Co4GaGe3 [Pmc21], at 4.5 GPa by PBE => lattice constant a 3.774 Å, unit-cell parameter b 11.07 Å, length of lattice vector c 4.944 Å, crystal density 8.412 g/cm³, mean NN distance 2.377 Å, shortest center-to-vertex distance in the Ga coordination polyhedron 2.382 Å
ordered Ge₀.₅Si₀.₅O₂ [#5], at p = 12 GPa by PBE => lattice constant a 4.339 Å, unit-cell parameter b 8.641 Å, length of lattice vector c 7.798 Å, crystal density 3.742 g/cm³, mean NN distance 1.642 Å
Cu2ZnSnS4 [I-4] by r2SCAN => lattice constant a 5.413 Å, length of lattice vector c 10.82 Å, crystal density 4.602 g/cm³, mean NN distance 2.322 Å; vs experiment: a = 5.455, c = 10.85 Å, density 4.49 g/cm³ (tetragonal)
Ga3 In1 N6 Sc2 [#6], -1.5% (010) biaxial strain by PBEsol => lattice constant a 5.284 Å, unit-cell parameter b 3.142 Å, length of lattice vector c 7.477 Å, crystal density 6.660 g/cm³, mean NN distance 2.113 Å, shortest center-to-vertex distance in the Sc coordination polyhedron 2.176 Å
N3 Nb2 Ta1 [#71] by PBE => lattice constant a 3.123 Å, unit-cell parameter b 4.415 Å, length of lattice vector c 9.408 Å, crystal density 10.47 g/cm³, mean NN distance 2.190 Å
Bi1 Sb1 Te3 [#9], at p = 1.5 GPa by PBE => lattice constant a 11.33 Å, unit-cell parameter b 7.936 Å, length of lattice vector c 7.758 Å, crystal density 7.136 g/cm³, mean NN distance 2.944 Å, shortest center-to-vertex distance in the Bi coordination polyhedron 3.015 Å
Au1 In1 Mn2 [#123] by PBE => lattice constant a 3.417 Å, length of lattice vector c 5.920 Å, crystal density 10.13 g/cm³, mean NN distance 2.777 Å, shortest center-to-vertex distance in the In coordination polyhedron 2.898 Å, distance from In to its farthest first-shell neighbor 2.960 Å
Al6 Ti1 W1 [#123] by PBE => lattice constant a 3.820 Å, length of lattice vector c 8.461 Å, crystal density 5.294 g/cm³, mean NN distance 2.701 Å, shortest center-to-vertex distance in the Ti coordination polyhedron 2.701 Å, distance from Ti to its farthest first-shell neighbor 2.847 Å
rubidium aluminate (RbAlO₂) [#227] by PBE => lattice constant a 8.115 Å, crystal density 3.591 g/cm³, mean NN distance 2.159 Å, shortest center-to-vertex distance in the Al coordination polyhedron 1.757 Å, distance from Al to its farthest first-shell neighbor 1.757 Å; vs experiment: a = 7.91 Å (diffraction)
Pd1 S2 Te2 Zr1 [#10] by r2SCAN => lattice constant a 6.142 Å, unit-cell parameter b 3.729 Å, length of lattice vector c 6.341 Å, crystal density 5.914 g/cm³, mean NN distance 2.605 Å, β angle of the conventional unit cell 91.65 deg
C6 Cr1 Ta3 V2 [#12], +2.4% (100) biaxial strain by PBEsol => lattice constant a 9.838 Å, unit-cell parameter b 3.135 Å, length of lattice vector c 8.776 Å, crystal density 10.43 g/cm³, mean NN distance 2.136 Å, shortest center-to-vertex distance in the Cr coordination polyhedron 2.110 Å
CoNiGeSi [P21], -2% biaxial strain in the (001) plane by PBE => lattice constant a 4.488 Å, unit-cell parameter b 4.468 Å, length of lattice vector c 4.702 Å, crystal density 7.693 g/cm³, mean NN distance 2.351 Å, shortest center-to-vertex distance in the Ge coordination polyhedron 2.395 Å
ordered Hf₀.₅Ti₀.₅CuGe [#107] by PBEsol => lattice constant a 3.684 Å, length of lattice vector c 13.22 Å, crystal density 9.231 g/cm³, mean NN distance 2.554 Å, shortest center-to-vertex distance in the Cu coordination polyhedron 2.496 Å, distance from Cu to its farthest first-shell neighbor 2.928 Å
Au1 Li1 S1 [#70], +1% (100) biaxial strain by PBE => lattice constant a 8.918 Å, unit-cell parameter b 9.236 Å, length of lattice vector c 11.42 Å, crystal density 6.666 g/cm³, mean NN distance 2.411 Å, shortest center-to-vertex distance in the Au coordination polyhedron 2.334 Å; vs experiment: Au1 Li1 S1 (Fddd): a = 8.925, b = 8.969, c = 11.206 Å (153 K, diffraction, on the paper's own axes)
Mg1 O4 Sn1 Zn1 [#74], at p = 3 GPa by PBEsol => lattice constant a 6.009 Å, unit-cell parameter b 6.208 Å, length of lattice vector c 8.638 Å, crystal density 5.615 g/cm³, mean NN distance 2.008 Å, shortest center-to-vertex distance in the Zn coordination polyhedron 2.093 Å
Hf1 N3 Ta1 Ti1 [#164], -0.75% (0001) biaxial strain by LDA => lattice constant a 3.041 Å, length of lattice vector c 15.13 Å, crystal density 12.32 g/cm³, mean NN distance 2.147 Å, shortest center-to-vertex distance in the Ta coordination polyhedron 2.160 Å, distance from Ta to its farthest first-shell neighbor 2.177 Å
Si5C3Ge2 [Cm] by PBEsol => lattice constant a 11.96 Å, unit-cell parameter b 3.165 Å, length of lattice vector c 8.650 Å, crystal density 3.869 g/cm³, mean NN distance 2.001 Å, β angle of the conventional unit cell 122.5 deg
Nb1 O6 Sr2 Zr1 [#123] by PBEsol => lattice constant a 4.066 Å, length of lattice vector c 8.150 Å, crystal density 5.612 g/cm³, mean NN distance 2.189 Å, shortest center-to-vertex distance in the O coordination polyhedron 1.996 Å, distance from O to its farthest first-shell neighbor 2.079 Å
ilmenite-type magnesium metastannate by PBEsol => lattice constant a 5.279 Å, length of lattice vector c 14.10 Å, crystal density 5.593 g/cm³, mean NN distance 2.045 Å; vs experiment: a = 5.25, c = 14.09 Å (ilmenite, X-ray diffraction)
Al6 Fe6 Tm1 [#71] by PBE => lattice constant a 4.977 Å, unit-cell parameter b 8.474 Å, length of lattice vector c 8.609 Å
N7 Sc4 Y3 [#12], -1.2% (001) biaxial strain by PBE => lattice constant a 10.88 Å, unit-cell parameter b 3.274 Å, length of lattice vector c 10.03 Å, crystal density 5.089 g/cm³, mean NN distance 2.283 Å, shortest center-to-vertex distance in the Y coordination polyhedron 2.325 Å
O2 Sn1 Zn1 [#8] by PBE+D3(BJ) => lattice constant a 14.03 Å, unit-cell parameter b 5.412 Å, length of lattice vector c 5.209 Å, crystal density 5.498 g/cm³, mean NN distance 2.097 Å, β angle of the conventional unit cell 98.02 deg
O3-sodium chromium oxide, -3% [1-100] uniaxial strain by PBEsol (remark: not the ground state) => lattice constant a 2.925 Å, length of lattice vector c 15.89 Å, crystal density 4.445 g/cm³, mean NN distance 2.068 Å, shortest center-to-vertex distance in the Cr coordination polyhedron 1.981 Å, distance from Cr to its farthest first-shell neighbor 2.006 Å; vs experiment: unstrained NaCrO2 (α-NaFeO2 type, R-3m): a = 2.968, c = 15.94 Å
Bi2 O6 Pb1 Sn1 [#155] by PBEsol => lattice constant a 6.088 Å, length of lattice vector c 15.50 Å, crystal density 8.410 g/cm³, mean NN distance 2.134 Å, shortest center-to-vertex distance in the Bi coordination polyhedron 2.236 Å, distance from Bi to its farthest first-shell neighbor 2.484 Å
Br2 Cd1 O2 Zr1 [#99], at p = 4 GPa by PBE+D3(BJ) => lattice constant a 3.654 Å, length of lattice vector c 7.833 Å, crystal density 6.280 g/cm³, mean NN distance 2.413 Å, shortest center-to-vertex distance in the Zr coordination polyhedron 2.037 Å, distance from Zr to its farthest first-shell neighbor 2.037 Å
Ge1 O6 Si2 [#21], +1.5% (100) biaxial strain by PBEsol => lattice constant a 5.095 Å, unit-cell parameter b 9.219 Å, length of lattice vector c 5.780 Å, crystal density 2.749 g/cm³, mean NN distance 1.644 Å, strain perpendicular to the (100) plane -1.487 %
HfTiO4 [Pmn21], at 5 GPa by PBE => lattice constant a 3.102 Å, unit-cell parameter b 9.404 Å, length of lattice vector c 4.694 Å, crystal density 7.041 g/cm³, mean NN distance 1.989 Å, shortest center-to-vertex distance in the Hf coordination polyhedron 2.057 Å; vs experiment: HfTiO4 (Pbcn) at ambient pressure: density 7.21 g/cm³
diopside (CaMgSi2O6) [C2/c] by PBE => lattice constant a 9.892 Å, unit-cell parameter b 9.027 Å, length of lattice vector c 5.332 Å, crystal density 3.150 g/cm³, mean NN distance 1.745 Å, β angle of the conventional unit cell 106.5 deg; vs experiment: a = 9.747, b = 8.932, c = 5.249 Å (powder XRD, on the paper's own axes), density 3.31 g/cm³ (diopside, single crystal, 298 K)
molybdenum(IV) telluride (MoTe₂), freestanding sheet, uniaxial strain of -0.75% in the sheet plane, transverse to the shortest primitive vector by PBE => lattice constant a 3.468 Å, unit-cell parameter b 6.314 Å, mean NN distance 2.742 Å, height difference Δz between the highest and lowest atoms 4.135 Å, shortest center-to-vertex distance in the Mo coordination polyhedron 2.701 Å, distance from Mo to its farthest first-shell neighbor 2.875 Å
Ba1 Mo1 S3 [#194], +1.6% (11-20) biaxial strain by PBEsol => lattice constant a 6.703 Å, length of lattice vector c 5.848 Å, crystal density 4.874 g/cm³, mean NN distance 2.601 Å, shortest center-to-vertex distance in the S coordination polyhedron 2.428 Å, distance from S to its farthest first-shell neighbor 2.437 Å
ordered WS₁.₅Te₀.₅ [#156], -0.5% [1-100] uniaxial strain by rev-vdW-DF2 => lattice constant a 3.244 Å, length of lattice vector c 12.83 Å, crystal density 8.375 g/cm³, mean NN distance 2.473 Å, shortest center-to-vertex distance in the Te coordination polyhedron 2.714 Å, distance from Te to its farthest first-shell neighbor 2.717 Å
Hf2 Ni1 Ru1 [#123], +2% (001) biaxial strain by PBEsol => lattice constant a 3.232 Å, length of lattice vector c 6.245 Å, crystal density 13.15 g/cm³, mean NN distance 2.760 Å, shortest center-to-vertex distance in the Ru coordination polyhedron 2.784 Å, distance from Ru to its farthest first-shell neighbor 2.784 Å